DFT results

Crystal	Symmetry	System	measured	Functional	Remark	Result
Se2Ta	-	2D form, +1% uniaxial strain in its plane, at right angles to a shortest lattice vector	-	DFT-PBE	-	N(E) within ~0.2 eV of EF 0.803 states/eV per atom; strain-induced change in total energy 0.929 meV atom⁻¹; in-plane uniaxial stress (+ tensile, − compressive) 0.879 N/m
Ag2In2Sn	Cm	+2% biaxial strain in the (100) plane	-	DFT-PBE	doubtful: the k-mesh, or the interpolation on it, may be too coarse	N(E) within ~0.2 eV of EF 0.402 states/eV per atom
HfMoN2	Pmm2	-	-	r²SCAN+rVV10	-	N(E) within ~0.2 eV of EF 0.062 states/eV per atom
diamond cubic Sn	-	-	C11 = 69 GPa (cubic, single crystal), C12 = 33 GPa (inelastic neutron scattering data), C44 = 32 GPa (inelastic neutron scattering data); Sn (tetragonal, I41/amd): Young's modulus = 49.9 GPa; Sn (β (tetragonal), I41/amd): shear modulus = 20.6 GPa	DFT (LDA)	-	N(E) within ~0.2 eV of EF 0.064 states/eV per atom; G_Hill 22.61 GPa; Hill-averaged Young's modulus 58.06 GPa; C11 66.10 GPa; C12 34.22 GPa; C44 28.57 GPa
NbSe2SnTe2	P2/m	-	-	rev-vdW-DF2	-	N(E) within ~0.2 eV of EF 0.479 states/eV per atom
CdMg3	Pm-3m	-	-	PBEsol+SOC	-	N(E) within ~0.2 eV of EF 0.412 states/eV per atom; average Fermi velocity 10.27 10⁵ m/s
NbO4V	I-4m2	-	-	DFT-PBE	-	N(E) within ~0.2 eV of EF 0.560 states/eV per atom; spin polarisation near the Fermi level 89.62 %; largest local spin magnetic moment μ_spin 1.359 Bohr magnetons
Se6SnSrTi2	P4/mmm	-	-	DFT-PBEsol	doubtful	N(E) within ~0.2 eV of EF 0.396 states/eV per atom
CdGeN2	R3m	+2% biaxial strain in the (0001) plane, other dimensions held	-	DFT-PBE	-	N(E) within ~0.2 eV of EF 0.146 states/eV per atom; strain-induced change in total energy 7.795 meV atom⁻¹; half-trace of the in-plane stress tensor (compression negative) 4.372 GPa
Ni3PtSi4	Pm	-	-	DFT-PBE	-	N(E) within ~0.2 eV of EF 0.295 states/eV per atom
AsRu	P6_3mc	-	-	DFT-PBEsol	-	N(E) within ~0.2 eV of EF 0.568 states/eV per atom; average Fermi velocity 5.077 10⁵ m/s; energy relative to the Pnma phase 578.0 meV atom⁻¹
CoCuPt2	I-4m2	-	-	DFT-PBE	-	N(E) within ~0.2 eV of EF 0.975 states/eV per atom; average Fermi velocity 2.811 10⁵ m/s; spin polarisation near the Fermi level -53.66 %; largest local spin magnetic moment μ_spin 1.898 Bohr magnetons
Ir3LaSi2	P6/mmm	at 2.5 GPa	-	DFT-PBEsol	-	N(E) within ~0.2 eV of EF 0.248 states/eV per atom
L21 AlMn2V	-	-	ordered moment = 1.5 μB (for Mn, give or take 0.3, by neutron diffraction)	DFT-PBEsol	doubtful	N(E) within ~0.2 eV of EF 0.719 states/eV per atom; average Fermi velocity 2.219 10⁵ m/s; spin polarisation near the Fermi level -91.33 %; largest local spin magnetic moment μ_spin 1.325 Bohr magnetons
CuInO2	P4mm	on the lattice of CuGaO2	-	PBE+D3(BJ)	-	N(E) within ~0.2 eV of EF 0.321 states/eV per atom; average Fermi velocity 5.379 10⁵ m/s
CoNiO2	R-3m	-0.75% uniaxial strain along [0001]	-	DFT (LDA)	-	N(E) within ~0.2 eV of EF 0.670 states/eV per atom; average Fermi velocity 1.384 10⁵ m/s; spin polarisation near the Fermi level -92.81 %; largest local spin magnetic moment μ_spin 2.220 Bohr magnetons
CoGeNiSi	P2_1	-	-	DFT (LDA)	-	N(E) within ~0.2 eV of EF 0.428 states/eV per atom
alpha-NiS	P63/mmc	+3.6% biaxial strain in the (0001) plane, other dimensions held	-	DFT-PBE	-	N(E) within ~0.2 eV of EF 0.762 states/eV per atom; average Fermi velocity 3.124 10⁵ m/s; strain-induced change in total energy 30.88 meV atom⁻¹; half-trace of the in-plane stress tensor (compression negative) 9.425 GPa
NbS2Se2W	P3m1	-2.4% biaxial strain in the (0001) plane	-	DFT-PBE	-	N(E) within ~0.2 eV of EF 0.455 states/eV per atom
AuCuSn2	Pnnm	-1.5% biaxial strain in the (100) plane	-	PBE+D3(BJ)	-	N(E) within ~0.2 eV of EF 0.324 states/eV per atom; strain-induced change in total energy 4.667 meV atom⁻¹; half-trace of the in-plane stress tensor (compression negative) -2.427 GPa
CrS4Ta	-	2D form	-	RPBE	not the ground state	N(E) within ~0.2 eV of EF 0.374 states/eV per atom; spin polarisation near the Fermi level 44.24 %; largest local spin magnetic moment μ_spin 2.832 Bohr magnetons
Hf2Ti2C3N	R3m	at 6 GPa	-	optB88-vdW	-	N(E) within ~0.2 eV of EF 0.177 states/eV per atom
MgAl	P-6m2	-	-	SCAN	doubtful: the k-mesh, or the interpolation on it, may be too coarse	N(E) within ~0.2 eV of EF 0.449 states/eV per atom; average Fermi velocity 11.41 10⁵ m/s
δ-Al3Pd2	-	-1.5% biaxial strain in the (11-20) plane	-	DFT-PBE	-	N(E) within ~0.2 eV of EF 0.232 states/eV per atom